DFT results

At the DFT (r2SCAN) level, Mg<sub>3</sub>ZnGe<sub>2</sub>Si<sub>2</sub>O<sub>12</sub> in P1 shows an E<sub>form</sub> of -2.6 eV per atom. According to GAM, CaGeO3 wollastonite in P-1 (remark: doubtful: it includes the strain energy of another functional's geometry) has an E<sub>form</sub> of -2.1 eV per atom. In the lab, it shows a formation enthalpy of -1280 kJ/mol (298 K, thermochemical tables). At the r²SCAN+rVV10 level, a neutral native vanadium interstitial in PbVAsO<sub>6</sub> in P312 (periodic cell with 27 atoms) (remark: doubtful: the run may have ended in a false, metastable or unconverged electronic or spin state) shows a theoretical maximum gap around the Fermi energy of 0.466 eV and a theoretical energy separation between the highest filled and lowest empty states of 0.000 eV. At the DFT-PBEsol level, BaCaZnP<sub>2</sub> in Cmc2<sub>1</sub> shows a lowest zone-center optical phonon frequency (negative if imaginary) of 67.28 cm⁻¹.